Computed values

r²SCAN predicts that SrB2O4 (space group Pbcn) has an electronic dielectric constant of 2.64, an ε0 − ε∞ of 3.70, a refraction index of 1.63, an optical birefringence of 0.134, a normal-incidence reflectivity from ε∞ of 0.057 and an electronic polarizability of 7.26 Å³ per formula unit. Measurements on it find a refractive index of 1.65 (powder, at 589 nm, middle principal value, grain immersion).

HSE gives ZrNb3(PO4)6 (space group R3) an electronic dielectric constant of 3.32, a refraction index of 1.82, an optical birefringence of 0.055, a normal-incidence reflectivity from ε∞ of 0.085 and an electronic polarizability of 51.7 Å³ per formula unit.

HSE predicts that LaSc(BO3)2 (space group R-3) has an electronic dielectric constant of 3.26, a refraction index of 1.81, an optical birefringence of 0.087, a normal-incidence reflectivity from ε∞ of 0.083 and an electronic polarizability of 12.1 Å³ per formula unit.

HSE predicts that Ba7PdB6O18 (space group R-3) has an electronic dielectric constant of 3.47, a refraction index of 1.86, an optical birefringence of 0.035, a normal-incidence reflectivity from ε∞ of 0.091 and an electronic polarizability of 50.7 Å³ per formula unit.

r2SCAN and r2SCAN+rVV10 predicts that 2H-WTe2 has an electronic dielectric constant of 14.4, an ε0 − ε∞ of 0.69, a refraction index of 3.80, an optical birefringence of 1.336, a normal-incidence reflectivity from ε∞ of 0.340 and an electronic polarizability of 15.0 Å³ per formula unit.

r2SCAN+U+rVV10 and HSE06 predicts that NH6VP2O6 (space group Cmc2_1) has an electronic dielectric constant of 2.78, an ε0 − ε∞ of 3.92, a refraction index of 1.67, an optical birefringence of 0.140, a normal-incidence reflectivity from ε∞ of 0.063 and an electronic polarizability of 13.6 Å³ per formula unit.